Simulation summary

Q: What does SevenNet-l3i5 (machine-learned potential) give for Sn2GeSi5 (space group #156) (remark: without LO-TO splitting)?
A: The highest Γ-point phonon frequency is 401 1/cm.

Q: What does hybrid DFT (HSE06) give for PbSiS3 (space group #161) (uniaxially strained by +2% along [0001])?
A: The computed bandgap is 2.2 eV.

Q: What does DFT-PBEsol give for α-CsCl (biaxially strained by -0.5% in the (111) plane)?
A: The lowest zone-center optical phonon frequency (negative if imaginary) is 91.24 1/cm, the one-third of the trace of the high-frequency dielectric tensor is 2.996, the direction-averaged n(0) is 1.731 and the ne − no is -0.003.
As measured, unstrained CsCl (Pm-3m) has an electronic permittivity of 2.6. As measured, unstrained CsCl (cubic, Pm-3m) has a refractive index of 1.6418 (at 589 nm, 298 K).

Task: estimate the DFT-PBE result for GaAl4Sb5 (space group R3m) (+0.75% biaxial strain in the (0001) plane).
Answer: cell volume per atom 31 Å^3/atom

Q: What does DFT-PBE give for cubic Cu2Te (pressure: 3 GPa)?
A: The computed bandgap is 0.0 eV.
As measured, Cu2Te (hexagonal) at ambient pressure has a band gap of 1.1 eV (300 K, direct, uncertain).

Task: estimate the DFT-PBEsol result for rocksalt InN (biaxially strained by +1.5% in the (001) plane) (remark: doubtful).
Answer: density of states within about 0.2 eV of the Fermi energy 0.014 states/eV per atom

Task: estimate the DFT-PBEsol result for KNaNiF4 (space group #107) (uniaxially strained by +1% along [110]).
Answer: unit-cell edge length a 3.971 Å, c lattice constant 12.33 Å, mass density 3.363 g/cm3, mean nearest-neighbor separation 2.105 Å, minimum first-shell coordination distance d_min of Na 2.390 Å and maximum first-shell Na–neighbour separation r_max 2.836 Å

Q: What does PET-OMAD-S (machine-learned potential) give for Ag5AsBr2 (space group #166) (pressure: 0.5 GPa)?
A: The cell volume per atom is 22 Å^3/atom.

Q: What does PET-OMAD-S (machine-learned potential) give for RuZr2N3 (space group P-3m1)?
A: The compression modulus is 258 GPa.

Q: What does SCAN give for Ge2GaSb3Se8 (space group #21) (remark: doubtful: it includes the strain energy of another functional's geometry)?
A: The E_form is -0.1 eV atom⁻¹.

Q: What does DFT (LDA) give for SnSi2Ge3 (space group #156) (ε = +1% along [0001], all other strain components zero)?
A: The computed bandgap is 0.0 eV.

Task: estimate the GFN1-xTB (tight binding) result for Ge3Si7 (space group #160) (biaxially strained by +0.8% in the (010) plane).
Answer: cell volume per atom 23 Å^3/atom